Simulation summary

Within HSE06, NbRuMo2 [#123] is found to have an elastic modulus C13 of 201.9 GPa, an elastic modulus C33 of 402.9 GPa, an elastic modulus C44 of 95.71 GPa, an isotropic Poisson ratio (VRH) of 0.337, a speed of sound (longitudinal, polycrystalline) of 6.232 km s⁻¹ and an aggregate shear-wave velocity VS of 3.093 km s⁻¹. MnFe2 [#63] was studied in PBEsol, where its density of electronic states g(E) within roughly 0.2 eV on either side of the Fermi level equals 1.160 states/eV per atom, its Hill shear modulus equals 196.2 GPa, its modulus of elasticity (Hill average) equals 489.6 GPa, its isotropic Poisson ratio (VRH) equals 0.247, its speed of sound (longitudinal, polycrystalline) equals 7.944 km s⁻¹ and its aggregate shear-wave velocity VS equals 4.603 km s⁻¹. Within LDA, PCl3 [#2] (remark: doubtful: it includes the strain energy of another functional's geometry) is found to have a formation energy of -0.84 eV per atom. Co2Zn2Ge [#164] was studied in r²SCAN, where its density of electronic states g(E) within roughly 0.2 eV on either side of the Fermi level equals 0.570 states/eV per atom, its intraband plasma frequency ωp (isotropic average) equals 4.418 eV, its in-plane Drude plasma frequency equals 5.018 eV, its intraband plasma energy for polarisation parallel to the c axis equals 2.862 eV, its direction-averaged ρλ equals 12.89 10⁻¹⁶ Ω m² and its bulk resistivity × MFP, basal plane equals 10.18 10⁻¹⁶ Ω m². AgGaGeSe4 [#82] was studied in r²SCAN, where its formation energy equals -0.45 eV per atom. Within PBEsol, HgCd2Zn3Te6 [#156] is found to have a calculated minimum vertical band gap of 0.354 eV. Within PBEsol, Cu2AuAg6Sn3 [#12] is found to have an Au–neighbour distance averaged over the 12 closest atoms of 2.926 Å and a Cu–neighbour distance averaged over the 12 closest atoms of 2.895 Å. Within PBEsol, Fe3InAl2 [#123] is found to have an aggregate shear-wave velocity VS of 3.142 km s⁻¹ and an elastic Debye temperature θD of 441.5 K. reidite (ZrSiO4) [#88] (+0.8% biaxial strain in the (001) plane) was studied in PBEsol, where its lowest zone-center optical phonon frequency (negative if imaginary) equals 195.8 1/cm. D019 Ti3Al was studied in LDA, where its mean atomic volume equals 15.6 Å3/atom. In experiments on it, the volume is 16.72 Å³/atom (300 K, diffraction). YPdP [P63/mmc] (+3% biaxial strain in the (0001) plane) was studied in HISS, where its mean atomic volume equals 19.3 Å3/atom. Within TM, Zr5TiSn2 [I4/mmm] (+1.5% shear strain between [001] and [110]) is found to have a density of electronic states g(E) within roughly 0.2 eV on either side of the Fermi level of 1.226 states/eV per atom, an energy relative to the unstrained structure of 0.992 meV atom⁻¹ and a τ_shear of 1.237 GPa.